Computed values

Within WC, a neutral Se vacancy (V(Se)) (next to 1 Cd, 1 Mg and 2 Zn) in monoclinic ZnCdMgSe3 (#8) (36-atom cell) is found to have a calculated widest gap in the density of states around EF of 1.654 eV and a calculated ε(lowest unoccupied) − ε(highest occupied) of 1.654 eV.
Within RS-DDH, F substituting for O (F(O)) (site 2 of 3) in monoclinic InAgSe2O8 (#12) (1 in 32) (remark: doubtful) is found to have a calculated widest gap in the density of states around EF of 2.866 eV.
Within HSE06, a neutral F vacancy (V(F)) in cubic HfMnF6 (#225) (32-atom cell) is found to have a calculated widest gap in the density of states around EF of 2.795 eV, a calculated ε(lowest unoccupied) − ε(highest occupied) of 1.839 eV, a total spin moment per cell of 19 Bohr magnetons and a largest single-site spin moment (m_max) of 4.476 Bohr magnetons.
perovskite SnBaO3 was studied in r2SCAN+D3(BJ), where its calculated widest gap in the density of states around EF equals 1.678 eV and its calculated ε(lowest unoccupied) − ε(highest occupied) equals 1.678 eV. As measured, SnBaO3 (Pm-3m) has a band gap of 3.1 eV (perovskite).
Within HSE06, Cs substituting for Fr (Cs(Fr)) in cubic AgMoFr2Br6 (#225) (1 in 8) is found to have a calculated widest gap in the density of states around EF of 2.124 eV, a calculated ε(lowest unoccupied) − ε(highest occupied) of 2.124 eV, a total spin moment per cell of 12 Bohr magnetons and a largest single-site spin moment (m_max) of 2.575 Bohr magnetons.
Within HSE06, a neutral S interstitial in CdZnS2 (P-4m2) (32-atom cell) is found to have a calculated widest gap in the density of states around EF of 2.269 eV and a calculated ε(lowest unoccupied) − ε(highest occupied) of 2.269 eV.
Si substituting for Sb (Si(Sb)) (site 1 of 4) in rhombohedral Al3InSb4 (#160) (6.25% Si) was studied in HSE06, where its calculated widest gap in the density of states around EF equals 1.275 eV and its calculated ε(lowest unoccupied) − ε(highest occupied) equals 0.000 eV.
Within HSE06, Ge substituting for In (Ge(In)) (site 1 of 2) in trigonal AlGaIn2As4 (#156) (1 in 8) is found to have a calculated widest gap in the density of states around EF of 0.444 eV and a calculated ε(lowest unoccupied) − ε(highest occupied) of 0.000 eV.
Within HSE06, Sb substituting for Cd (Sb(Cd)) in monoclinic Hg2CdSe3 (#9) (16.7% Sb) is found to have a calculated widest gap in the density of states around EF of 0.518 eV and a calculated ε(lowest unoccupied) − ε(highest occupied) of 0.000 eV.
Sn substituting for Mg in MgO (Fm-3m) (1 in 16) was studied in HSE06, where its calculated widest gap in the density of states around EF equals 3.358 eV and its calculated ε(lowest unoccupied) − ε(highest occupied) equals 3.358 eV. Experiment gives undoped MgO (rocksalt, Fm-3m) a band gap of 7.5 eV (approximate value).
Ti substituting for Sc (Ti(Sc)) (site 1 of 2) in monoclinic Sc2Se3 (#15) (1 in 12) was studied in DD-r2SCANH (remark: doubtful), where its calculated widest gap in the density of states around EF equals 0.927 eV and its calculated ε(lowest unoccupied) − ε(highest occupied) equals 0.927 eV. In experiments on undoped Sc2Se3 (Fddd), the band gap is 2.13 eV.
A neutral Pb-on-Ca antisite in Sr2CaPbSe4 (P2/m) (32-atom cell) was studied in DD-RSH-CAM, where its calculated widest gap in the density of states around EF equals 3.009 eV and its calculated ε(lowest unoccupied) − ε(highest occupied) equals 3.009 eV.
Mg substituting for Zn (Mg(Zn)) in chalcopyrite ZnSiN2 (1 in 10) was studied in DD-r2SCANH, where its calculated widest gap in the density of states around EF equals 5.318 eV and its calculated ε(lowest unoccupied) − ε(highest occupied) equals 5.318 eV.
Cl substituting for S (Cl(S)) in monoclinic Pb3SSeTe (#12) (1 in 6) was studied in HSE06, where its calculated widest gap in the density of states around EF equals 0.744 eV and its calculated ε(lowest unoccupied) − ε(highest occupied) equals 0.000 eV.
Be substituting for Mg (Be(Mg)) in wurtzite MgTe (12.5% Be) was studied in DD-RSH-CAM, where its calculated widest gap in the density of states around EF equals 3.529 eV and its calculated ε(lowest unoccupied) − ε(highest occupied) equals 3.529 eV. Measurements on undoped MgTe (β, wurtzite, P63mc) find a band gap of 3.49 eV (direct).
Within r²SCAN, Tl substituting for Cd (Tl(Cd)) (next to 4 Se) in monoclinic Zn2Cd2Se3Te (#6) (12.5% Tl) is found to have a calculated widest gap in the density of states around EF of 0.469 eV and a calculated ε(lowest unoccupied) − ε(highest occupied) of 0.000 eV.
Within LDA, Te substituting for Se (site 1 of 3) in Bi3AsSe3 (P21/m) (1 in 12) (remark: doubtful: the cells may differ in a second way, such as a distortion that only some of them made, so their differences needn't come from the stated change) is found to have a calculated widest gap in the density of states around EF of 0.438 eV and a calculated ε(lowest unoccupied) − ε(highest occupied) of 0.438 eV.
A neutral Hg vacancy (V(Hg)) in tetragonal Cr2HgO4 (#141) (28-atom cell) was studied in PBEsol, where its calculated widest gap in the density of states around EF equals 0.489 eV and its calculated ε(lowest unoccupied) − ε(highest occupied) equals 0.000 eV.
In substituting for Tl (In(Tl)) in rhombohedral TlLuS2 (#166) (1 in 7) was studied in TPSS, where its calculated widest gap in the density of states around EF equals 1.119 eV and its calculated ε(lowest unoccupied) − ε(highest occupied) equals 1.119 eV.
Within HSE06, Te substituting for S (Te(S)) in trigonal Hg2Cd2SSe3 (#156) (1 in 4) is found to have a calculated widest gap in the density of states around EF of 0.631 eV and a calculated ε(lowest unoccupied) − ε(highest occupied) of 0.631 eV.
A neutral K vacancy (V(K)) in rhombohedral AuK3Se2 (#167) (24-atom cell) was studied in LDA, where its calculated widest gap in the density of states around EF equals 1.988 eV and its calculated ε(lowest unoccupied) − ε(highest occupied) equals 0.000 eV.
K2CoV2O7 (P-421m) was studied in HSE06, where its calculated widest gap in the density of states around EF equals 3.782 eV, its calculated ε(lowest unoccupied) − ε(highest occupied) equals 3.782 eV and its largest single-site spin moment (m_max) equals 2.609 Bohr magnetons.
Within DD-r2SCANH, Hg substituting for Zn (Hg(Zn)) in orthorhombic Zn2BaSi2O7 (#63) (12.5% Hg) is found to have a calculated widest gap in the density of states around EF of 6.526 eV and a calculated ε(lowest unoccupied) − ε(highest occupied) of 6.526 eV.
Within HSE06, a neutral Mg vacancy (V(Mg)) (5-fold site) in tetragonal Mg3BN3 (#123) (56-atom cell) is found to have a calculated widest gap in the density of states around EF of 1.369 eV, a calculated ε(lowest unoccupied) − ε(highest occupied) of 0.000 eV, a total spin moment per cell of 2 Bohr magnetons and a largest single-site spin moment (m_max) of 0.366 Bohr magnetons.
Within HSE06, Al substituting for Zn (site 5 of 7) in CdZn7Te8 (P3m1) (1 in 21) is found to have a calculated widest gap in the density of states around EF of 1.618 eV and a calculated ε(lowest unoccupied) − ε(highest occupied) of 0.000 eV.
monoclinic Ag2MgSiSSe3 (#8) was studied in r2SCAN+rVV10, where its calculated widest gap in the density of states around EF equals 1.309 eV and its calculated ε(lowest unoccupied) − ε(highest occupied) equals 1.309 eV.
Within r²SCAN, orthorhombic Ga5NP2As2 (#44) is found to have a calculated widest gap in the density of states around EF of 0.210 eV and a calculated ε(lowest unoccupied) − ε(highest occupied) of 0.210 eV.
Within r2SCANh, trigonal Sn4HfS3Se7 (#156) is found to have a calculated widest gap in the density of states around EF of 0.976 eV and a calculated ε(lowest unoccupied) − ε(highest occupied) of 0.976 eV.
Ge substituting for Zn (Ge(Zn)) in monoclinic WZnO4 (1 in 4) was studied in HISS (remark: doubtful), where its calculated widest gap in the density of states around EF equals 2.455 eV.
Within HSE06, a neutral native Sn interstitial (Sn(i)) in monoclinic SnAg2Te3 (#9) (36-atom cell) is found to have a calculated widest gap in the density of states around EF of 0.638 eV and a calculated ε(lowest unoccupied) − ε(highest occupied) of 0.638 eV. Measurements on undoped SnAg2Te3 (phase not stated) find a band gap of 0.08 eV (thermal gap, transport).
Zn replacing B (site 4 of 4) in B3Si (C2/m, #12) (site fraction 1/48) was studied in HSE06 (remark: doubtful: the cells may be in different spin or electronic states, so their differences needn't come from the stated change), where its calculated widest gap in the density of states around EF equals 0.615 eV and its calculated ε(lowest unoccupied) − ε(highest occupied) equals 0.615 eV. In the lab, undoped B3Si (Imma) shows a band gap of 2.0 eV (diffuse reflectance).
Ta substituting for In in In2Si2O7 (C2/m) (1 in 6) was studied in DD-RSH-CAM, where its calculated widest gap in the density of states around EF equals 4.075 eV and its calculated ε(lowest unoccupied) − ε(highest occupied) equals 2.594 eV.